crystal, symmetry, system, functional, remark, result, experiment
tetragonal yttrium niobate, -, at 5 GPa, WC, -, theoretical smallest direct gap 4.025 eV, "YNbO4 (monoclinic fergusonite, C2/c) at ambient pressure: band gap 4.55 eV (powder, UV-vis diffuse reflectance)"
Bi2 Se2 Te1, -, "sheet, -0.75% biaxial strain in its plane", HSE06@PBE, -, ionization potential 6.2 eV, -
Al1 Ga2 Lu1 O6, "Cm, #8", "+3% biaxial strain in the (001) plane, other dimensions held", HSE06@PBE, -, theoretical band gap 3.8 eV, -
InGa2P3, Cmc21, +2% uniaxial strain along [100], PW91, -, V/N 23 Å3/atom, -
Al1 C1 Mo1 Ti1, "P-6m2, #187", -, GGA-PBEsol, -, DOS near EF (about ±0.2 eV) 0.511 states/eV per atom, -
Al1 Co1 Mn1 Zr1, "F-43m, #216", -, GGA-PBE, -, V/N 14 Å3/atom, -
Cr1 Fe3 Sc2 Si4, "Pma2, #28", -, GGA-PBE, -, a 4.970 Å; b-axis lattice constant 7.141 Å; unit-cell parameter c 7.494 Å, -
ordered CdS0.5Se0.5, "P-4m2, #115", -, vdW-DF2, -, min. optical phonon freq. at Γ (imag. as negative) 39.62 cm⁻¹, -
MnBi2Se4, R-3m, -, LDA (VWN)+U, -, magnetic moment per atom 0.7 μB/atom, -
SnGe2O6, C2, -, rigid-ion Morse (force field), -, min. optical phonon freq. at Γ (imag. as negative) 76.45 cm⁻¹, -
cadmium pyroantimonate, "C2/m, #12", -, GGA-PBE, -, mean distance between the antimony site and the 4 closest atoms 1.928 Å, -
CSi3O8, P3m1, -, GGA-PBEsol, -, V/N 15 Å3/atom, -
InAl2Sb3, P1, -, r²SCAN, doubtful, electron effective mass 0.19 m0, -
Mo2S3Se, P21/m, -, PBE+D3(BJ), -, mass density 5.674 g/cc; average nearest-neighbour interatomic distance 2.419 Å; a 5.503 Å; b-axis lattice constant 3.179 Å; unit-cell parameter c 12.28 Å; β (conventional cell) 90.47 °, -
Mn1 O8 Zn7, "P3m1, #156", -, PBE+U, -, V/N 13 Å3/atom, -
GeS, -, "sheet, on the lattice of GeSe", GGA-PBEsol, -, ionization potential 5.1 eV, -
C2 Ca1 Hf1 Ni2, "P-4m2, #115", -, PET-OMat-S (machine-learned potential), -, incompressibility 126 GPa, -
As1 Ga1 Ir2, "P-6m2, #187", -, PET-OMAD-S (machine-learned potential), -, shear modulus (VRH average) 47.51 GPa; E_Hill 131.7 GPa; elastic modulus C11 213.0 GPa; elastic modulus C12 183.8 GPa; elastic modulus C13 145.1 GPa; elastic modulus C33 399.9 GPa, -
SnSi2, Imm2, +3.38% shear strain between [010] and [001], GGA-PBE, -, average nearest-neighbour interatomic distance 2.453 Å; shortest Sn–neighbor distance in the first coordination shell 2.597 Å; longest center-to-vertex distance in the Sn coordination polyhedron 2.648 Å, -
NiGa2Se4, I-42m, "+1% biaxial strain in the (001) plane, other dimensions held", GGA-PBE, -, DOS near EF (about ±0.2 eV) 0.584 states/eV per atom; spin polarization near EF -72.05 %; maximum atom-resolved spin moment 1.093 μ_B; E(ε) − E(0) 1.015 meV per atom; half-trace of the in-plane stress tensor (compression negative) 0.743 GPa, -
In2SeS, Pm, +1.2% biaxial strain in the (001) plane, PBE+D3(BJ), -, a 6.933 Å; b-axis lattice constant 4.007 Å; unit-cell parameter c 16.38 Å; mass density 5.020 g/cc; average nearest-neighbour interatomic distance 2.594 Å; shortest S–neighbor distance in the first coordination shell 2.549 Å, -
Bi2 Ga1 O6 Sc1, "R-3, #148", -2% biaxial strain in the (0001) plane, GGA-PBEsol, -, a 5.560 Å; unit-cell parameter c 13.72 Å; mass density 8.526 g/cc; average nearest-neighbour interatomic distance 2.061 Å; shortest O–neighbor distance in the first coordination shell 1.972 Å; longest center-to-vertex distance in the O coordination polyhedron 2.072 Å, -
Cu1 K2 Sb1, "Cmcm, #63", +2% biaxial strain in the (001) plane, PBE0, -, theoretical smallest direct gap 2.675 eV, -
Be2 Mg1 P2, "P-3m1, #164", -, PBEsol+D3, -, shear modulus (VRH average) 63.06 GPa; E_Hill 157.0 GPa; elastic modulus C11 217.1 GPa; elastic modulus C12 57.47 GPa; elastic modulus C13 43.81 GPa, -